Computed values

- TiNi4Ga in C2/m: PBEsol computed band gap 0.00 eV
- hexagonal Ti<sub>4</sub>Ni<sub>3</sub> in P6/mmm, hexagonal: HSE06 computed band gap 0.00 eV
- rhombohedral ordered Cd<sub>0.25</sub>Zn<sub>0.75</sub>Se in R3m, rhombohedral: HSE06 computed band gap 1.89 eV [experiment: Cd0.25Zn0.75Se (alloy, F-43m): band gap 2.46 eV (film, 15 K, photoluminescence)]
- triclinic Al<sub>2</sub>Sn<sub>4</sub>O<sub>11</sub> in P-1, triclinic: r2SCAN+D3(BJ) computed band gap 2.67 eV